First-principles data

According to MACE-MPA-0 (machine-learned potential), Ca4Bi2O (I4/mmm) has an average volume per atom of 27.4 A^3/atom.
According to MS-B86bl, TaNi$_{2}$Ga (Fm$\bar{3}$m) has an average volume per atom of 13.0 A^3/atom. When TaNi2Ga (Fm-3m) is measured, the volume is 13.05 Å³/atom (diffraction).